Computed values

When trigonal TlHgRhI6 (space group P312) is calculated with revPBE0, the bulk elastic modulus is 12 GPa.
When monoclinic Al2HfO5 (space group C2/c) is calculated with PBEsol, the V/N is 10.2 A^3/atom.
When tetragonal Rb2SnCl4Br2 (space group I4/mmm) is calculated with r²SCAN, the ΔE_f is -1.68 eV atom⁻¹.
We ran HSE12s on tetragonal SrIr2As2 (space group I4/mmm) and found that its calculated band gap is 0.00 eV.
When rhombohedral ordered InP0.875As0.125 (space group R3m) is calculated with r2SCAN+D4, the hole effective mass m_h* harmonically averaged over directions is 0.195 m_e.
We ran PET-MAD-S 1.6 (machine-learned potential) on tetragonal LaIr2B2C (space group I4/mmm) and found that its ΔE_f is -0.67 eV atom⁻¹.
We ran PBEsol on trigonal ordered Mg0.125Cd0.25Zn0.625Te (space group P3m1) (remark: doubtful) and found that its ε_∞ (isotropic average) is 8.353, its mean κ_lat (T = 300 K) is 4.251 W m⁻¹ K⁻¹, its κ_ph(300 K) perpendicular to the c axis is 4.838 W m⁻¹ K⁻¹, its κ_ph ∥ c at room temperature is 3.076 W m⁻¹ K⁻¹, its lattice thermal conductivity (κ_xx + κ_yy + κ_zz)/3 at room temperature with one isotope per element is 4.356 W m⁻¹ K⁻¹ and its orientationally averaged refractive index in the long-wavelength limit is 2.890.
When monoclinic Sr2Sc3InO8 (space group Cm) (+2.25% isotropic strain within the (100) plane) is calculated with r²SCAN, the strain energy E_s is 10.63 meV/atom and the direction-averaged in-plane stress σ_ip (positive for tension) is 5.746 GPa.
When tetragonal CuFeSe2 (space group P-4m2) is calculated with rVV10 (remark: not the ground state), the net magnetic moment μ is 0.86 μB/atom.
We ran PBEsol+D3 on cubic BAs (-3% uniaxial strain parallel to [001]) (remark: without LO-TO splitting) and found that its highest optical phonon frequency at Γ is 715 cm-1. Experiment gives unstrained BAs (zinc blende, F-43m) a highest zone-centre phonon of 697.7 cm⁻¹ (single crystal, Raman spectroscopy).
When Pt3Al (space group Pm-3m) is calculated with MACE-MPA-0 (machine-learned potential), the V/N is 15.1 A^3/atom.
When monoclinic Ca2ZnAl6 (space group C2/m) is calculated with r²SCAN, the V/N is 20.0 A^3/atom.
We ran r²SCAN on monoclinic LiAlTe2O8 (space group C2/m) and found that its lowest optical phonon frequency at Γ (imaginary shown as negative) is 96.64 cm-1, its ε_∞ (isotropic average) is 3.376 and its orientationally averaged refractive index in the long-wavelength limit is 1.837.
We ran r²SCAN on hexagonal TaZrCN (space group P63mc) (in the TaNbCN lattice) and found that its bulk resistivity at room temperature is 25.4 μΩ cm.
When tetragonal Sr2GeO4 (space group I4/mmm) (+2% isotropic strain within the (001) plane) is calculated with PET-MAD-S 1.6 (machine-learned potential), the strain energy E_s is 6.608 meV/atom and the direction-averaged in-plane stress σ_ip (positive for tension) is 3.931 GPa.
When rhombohedral KScS2 (space group R-3m) is calculated with r²SCAN, the a-axis lattice constant is 3.827 Å, the cell length c is 21.77 Å, the D_calc is 2.674 g/cc and the ⟨d_NN⟩ is 2.746 Å. Experiment gives it a = 3.811 Å (single crystal, single-crystal X-ray diffraction).
We ran r²SCAN on orthorhombic ordered In0.75Al0.25As0.5P0.5 (space group Fmm2) and found that its V/N is 25.5 A^3/atom.
When trigonal Tl7InS4 (space group P3m1) is calculated with LDA (remark: doubtful: it includes the strain energy of another functional's geometry), the ΔE_f is -0.28 eV atom⁻¹.
When Al3GaP2AsSb (space group Pmm2) is calculated with HISS, the calculated band gap is 1.48 eV.
We ran HSEsol on CaYZn2Ge2 (space group P-3m1) (on the lattice of CaYCu2Ge2) (remark: without LO-TO splitting) and found that its highest optical phonon frequency at Γ is 254 cm-1.
We ran HSE06 on YbHgSn (space group P63mc) (+1% biaxial strain in the (0001) plane) and found that its V/N is 26.8 A^3/atom.
When trigonal InAl2N3 (space group P-3m1) is calculated with PBEsol, the lowest optical phonon frequency at Γ (imaginary shown as negative) is 154.8 cm-1, the mean κ_lat (T = 300 K) is 14.57 W m⁻¹ K⁻¹, the κ_ph(300 K) perpendicular to the c axis is 15.47 W m⁻¹ K⁻¹, the κ_ph ∥ c at room temperature is 12.77 W m⁻¹ K⁻¹ and the lattice thermal conductivity (κ_xx + κ_yy + κ_zz)/3 at room temperature with one isotope per element is 14.58 W m⁻¹ K⁻¹.
We ran optPBE-vdW on WPt2Se4Te2 (space group C2/m) and found that its DOS within ~0.2 eV of E_F is 0.825 states/eV per atom.
When cubic Cu3PSe4 (space group P-43m) is calculated with HISS (remark: doubtful), the calculated direct gap E_g,dir is 1.182 eV. In the lab, Cu3PSe4 (Pmn21) shows a band gap of 1.35 eV (optical band gap).